First-principles data

formula  symmetry  case  experiment  method  remark  result
NaBaP  F-43m  -  -  DFT (LDA)  -  theoretical smallest direct gap 1.585 eV
Mg4Mo3WN8  Imm2  -  -  hybrid DFT (HSE06)  -  theoretical smallest direct gap 2.349 eV
anatase TiO2  I41/amd  -0.5% uniaxial strain along [100]  unstrained TiO2 (anatase, I41/amd): smallest direct gap 3.98 eV (experiment quoted from earlier work)  DFT (r2SCAN)  -  theoretical smallest direct gap 2.889 eV
10H-silicon carbide  P3m1  -  SiC (3C, F-43m): smallest direct gap 6.0 eV (298 K)  hybrid DFT (HSE06)  -  theoretical smallest direct gap 4.165 eV
YScCSe  P63mc  -  -  DFT (r2SCAN)  doubtful: the gap is so narrow that the bands may be crossed or inverted  theoretical smallest direct gap 0.775 eV
C3H20N4O10  Fmm2  at a pressure of 4 GPa  -  HSE06+D3(BJ)  -  theoretical smallest direct gap 7.183 eV
ZrPt2Se6  C2/m  -  -  GW (G0W0@HSE06)  -  theoretical smallest direct gap 1.341 eV
AuS2Cl  C2221  -1% uniaxial strain along [100]  -  PBEsol+D3  -  theoretical smallest direct gap 1.324 eV
Pb2HgSe2Cl2  C2/m  -  -  hybrid DFT (HSE06)  doubtful: it relaxed to a cell whose proportions differ from the given one's by over 8%  theoretical smallest direct gap 2.894 eV
InAl4BAs6  Cm  lattice fixed to that of InAl4BP6  -  MN15  -  theoretical smallest direct gap 2.549 eV; median energy of the optical transitions 7.156 eV
ordered Al0.625Ga0.375P0.5As0.5  Cm  -  -  CAM-B3LYP  -  theoretical smallest direct gap 3.599 eV
In2MoWN6  R3  -  -  hybrid DFT (HSE06)  -  theoretical smallest direct gap 2.774 eV; hole mass (harmonic mean over directions) 0.853 m_e; median energy of the optical transitions 4.925 eV
In2S3  R-3c  +1% uniaxial strain along [11-20]  unstrained In2S3 (β, tetragonal, spinel type, I41/amd): smallest direct gap 2.03 eV  SCAN0  -  theoretical smallest direct gap 2.623 eV
W3CrO12  Cm  at a pressure of 5 GPa  -  mBJ  -  theoretical smallest direct gap 1.666 eV
Ba2CdS3  Pnma  -  -  hybrid DFT (HSE06)  -  theoretical smallest direct gap 3.055 eV; hole mass (harmonic mean over directions) 0.748 m_e
ordered Cs2CaCl2I0.5Br1.5  Amm2  uniaxial [010] strain of +1%, laterally clamped  -  RS-DDH  doubtful: differences from other cells or methods may come from unequal k-meshes, smearings or other settings  theoretical smallest direct gap 6.859 eV
C12H14Ru  P212121  at a pressure of 1.5 GPa  -  MS1  -  theoretical smallest direct gap 3.386 eV
C6H11NSe5  P1  at a pressure of 4 GPa  -  HSE06+D3  -  theoretical smallest direct gap 2.153 eV
Cd3Be5Te8  R3m  -  -  BEEF-vdW  -  theoretical smallest direct gap 1.234 eV
ScIn3S6  R-3  biaxial ε∥ = +1%, (10-10) plane  -  hybrid DFT (HSE06)  -  theoretical smallest direct gap 2.102 eV
Sn2Ta2O7  C2/m  biaxial ε∥ = +3%, (001) plane  -  HSEsol  -  theoretical smallest direct gap 2.819 eV
BiAs3Te6  P21/m  -  -  hybrid DFT (HSE06)  -  theoretical smallest direct gap 0.912 eV
germanium(IV) bromide  C2/c  at a pressure of 8 GPa  -  DFT (r2SCAN)  -  theoretical smallest direct gap 3.167 eV
Ag5F4I  I4/m  biaxial ε∥ = +2.25%, (001) plane  -  MS-PBEl  -  theoretical smallest direct gap 0.940 eV
Be2Zn3Se5  R3m  -  -  MN12-SX  -  theoretical smallest direct gap 2.975 eV
ordered Ga0.375Al0.625P0.125As0.875  Pm  -  -  hybrid DFT (HSE06)  -  theoretical smallest direct gap 1.949 eV
C12H24N2S2  P-1  at a pressure of 1.5 GPa  -  HISS  -  theoretical smallest direct gap 3.370 eV; hole mass (harmonic mean over directions) 3.983 m_e
C17H10FN3O2  P-1  at a pressure of 4.5 GPa  -  DD-r²SCANH  -  theoretical smallest direct gap 3.790 eV
rocksaline MgMoN2  -  -  -  GW (G0W0@PBEsol)  -  theoretical smallest direct gap 2.167 eV
Pb6CdSe7  I4/mmm  -  -  r²SCAN+rVV10  -  theoretical smallest direct gap 0.775 eV
ordered ZrPtS3Te0.5Se0.5  P1  -  -  DFT (LDA)  -  theoretical smallest direct gap 0.523 eV
arsenous chloride  R-3  at a pressure of 6 GPa  -  DSH  -  theoretical smallest direct gap 5.226 eV